Computed values

We ran r2SCAN on ScHfGe4 in Amm2 and found that its mean atomic volume is 18 Å3/atom.
When Sn6SiO8 in P6_3mc is calculated with r2SCAN+rVV10, the mean atomic volume is 18 Å3/atom. Measurements on it find a volume of 18.77 Å³/atom (diffraction).
We ran r2SCAN+rVV10 on CaGeSe2 in R-3m and found that its mean atomic volume is 24 Å3/atom.
When Ho3GaO6 in Cmc21 is calculated with r2SCANh, the mean atomic volume is 13 Å3/atom. In experiments on it, the volume is 13.25 Å³/atom (diffraction).
We ran r2SCAN on MgMo3S4 in P-1 and found that its mean atomic volume is 18 Å3/atom.
When Sr2NiWO6 in I4/m is calculated with r2SCAN+U, the mean atomic volume is 12 Å3/atom. In the lab, Sr2NiWO6 (I4/m) shows a volume of 12.22 Å³/atom (diffraction).
We ran r2SCANh on Ca2Sn3O8 in C2/m and found that its mean atomic volume is 14 Å3/atom.
When RaAg2GeS4 in I-42m is calculated with r2SCAN+rVV10, the mean atomic volume is 24 Å3/atom.
When Li3Zn2F7 in Cmc2_1 is calculated with r2SCAN, the mean atomic volume is 10 Å3/atom.
When HfSe2S in P-1 is calculated with r2SCAN, the mean atomic volume is 23 Å3/atom.
When MgPd3As in C2/m is calculated with r2SCAN+rVV10, the mean atomic volume is 15 Å3/atom.
When orthorhombic Ag2Se is calculated with r2SCAN+rVV10, the mean atomic volume is 20 Å3/atom. In the lab, it shows a volume of 19.80 Å³/atom (diffraction).
We ran r2SCAN on KLiSn in Cmcm and found that its mean atomic volume is 38 Å3/atom.
We ran optB86b-vdW on La2YC6 in C2/m and found that its mean atomic volume is 16 Å3/atom.
We ran r2SCAN on Ca2Co2GeN in Immm and found that its mean atomic volume is 17 Å3/atom.
We ran r2SCAN on ScZr7 in P-6m2 and found that its mean atomic volume is 24 Å3/atom.
We ran r2SCAN on W2Tc3Al in P4/mmm and found that its mean atomic volume is 15 Å3/atom.
When Li2ZnGeO4 in Pc is calculated with HSE06, the mean atomic volume is 11 Å3/atom.
When SrNi5As3 in Cmcm is calculated with r2SCAN, the mean atomic volume is 15 Å3/atom.
When AgCuHgSiSe4 in I-4 is calculated with HSE06+D3, the mean atomic volume is 23 Å3/atom.
We ran r2SCAN on Hf3CSb in Cmcm and found that its mean atomic volume is 18 Å3/atom.
We ran PBEsol on Ti6N5 in C2/m and found that its mean atomic volume is 10 Å3/atom.
When Ta4Al3 in P6/mmm is calculated with r2SCAN, the mean atomic volume is 17 Å3/atom.
When WTeSe in P-3m1 is calculated with r2SCAN+D4, the mean atomic volume is 23 Å3/atom.